Fe3 Zn1 (space group I4/mmm, No. 139) / optPBE-vdW / magnetic moment 1.76 μB/atom
Co1 Cu1 Ir1 Ti1 (space group F-43m, No. 216) / revTPSS / magnetic moment 0.32 μB/atom
CaBi2O4 (space group Fd-3m) / r²SCAN / incompressibility 106 GPa
I6 Sn1 Sr2 (space group R-3m, No. 166), pressure: 3 GPa / HSE06+D3 / calculated smallest direct gap 2.568 eV
C2 Ga1 Hg1 Mn4 (space group P-6m2, No. 187), ISPIN = 1 / MN15-L / D(E) averaged from about 0.2 eV below to about 0.2 eV above EF 1.306 states/eV per atom
C9H11NO3 (space group P1), at 2 GPa / evGW0@r2SCAN / calculated smallest direct gap 5.976 eV
C24H16F4I2N2 (space group P-1), +2.4% uniaxial strain along [010] / rVV10 / atomic volume 11.3 Å³ per atom; vs measured: unstrained C24H16F4I2N2 (P-1): volume 11.66 Å³/atom (173 K, diffraction)
ordered HfS1.5Te0.5 (space group C2/m, No. 12), -2% uniaxial strain parallel to [010] / MS0 / D(E) averaged from about 0.4 eV below to about 0.4 eV above EF 0.152 states/eV per atom
In3 N7 Sc4 (space group I4/mmm, No. 139), ordered I4/mmm structure with 57% unlike-atom pairs / vdW-DF-C09 (remark: doubtful: it includes the strain energy of another functional's geometry) / ΔEf -1.40 eV/atom
Mo6 Ti7 (space group R-3m, No. 166), (0001) biaxial strain, ε = +0.75% / r²SCAN / strain component in the direction normal to (0001) -0.745 %
Hf1 Nb1 Pt1 S6 (space group P3m1, No. 156) / LDA / D(E) averaged from about 0.2 eV below to about 0.2 eV above EF 0.301 states/eV per atom
Cu3 In2 Sb1 (space group P4/mmm, No. 123) / LDA / D(E) averaged from about 0.2 eV below to about 0.2 eV above EF 0.336 states/eV per atom
NpO2F2 (neptunyl difluoride) (space group R-3m, No. 166), +3% uniaxial strain parallel to [11-20] / HSE06+D3(BJ) / maximum atom-resolved spin moment 0.764 μB / strain energy per atom 5.485 meV/atom / longitudinal stress in uniaxial tension (+) or compression (−) 3.878 GPa
Co1 O6 Pd1 Sr1 (space group P312, No. 149) / N12 / D(E) averaged from about 0.2 eV below to about 0.2 eV above EF 0.570 states/eV per atom / DOS spin polarization near EF -91.61 % / maximum atom-resolved spin moment 0.964 μB
Ag2ZnSiSSe3 (space group Cm), -2.4% biaxial strain in the (001) plane / B3LYP / calculated smallest direct gap 2.313 eV
Cu1 In1 Ir1 Ti1 (space group F-43m, No. 216) / PBEsol+DMFT / max. long-lived d moment (PM state) 0.176 μB / maximum instantaneous local moment of a d shell 1.577 μB / mass enhancement m*/m 1.114
Sc3SnN2 (space group P63/mmc) / rMS-RPBEl / atomic volume 15.3 Å³ per atom
Ag1 Sb2 Te4 (space group R-3m, No. 166) / LDA / calculated bandgap energy 0.00 eV
Cu3 Mo1 Te4 (space group P-43m, No. 215) / HSE06 / lowest ω_opt(Γ) (< 0 if imaginary) 53.35 1/cm
YPt4Ag (space group F-43m) / r²SCAN / D(E) averaged from about 0.2 eV below to about 0.2 eV above EF 0.673 states/eV per atom
Bi1 Si1 Te3 (space group P21/m, No. 11) / HSE06 (remark: doubtful: it includes the strain energy of another functional's geometry) / ΔEf -0.03 eV/atom
Cl5 Mn1 Sc1 (space group C2/c, No. 15), up-up-down-down magnetic structure / PBEsol+U / magnetic moment 0.00 μB/atom
Al1 Au6 Ru1 (space group P4/mmm, No. 123) / PBEsol / atomic volume 16.3 Å³ per atom
Al3 Hf2 Mn4 (space group P-3m1, No. 164), ferromagnetic / r²SCAN / atomic volume 14.3 Å³ per atom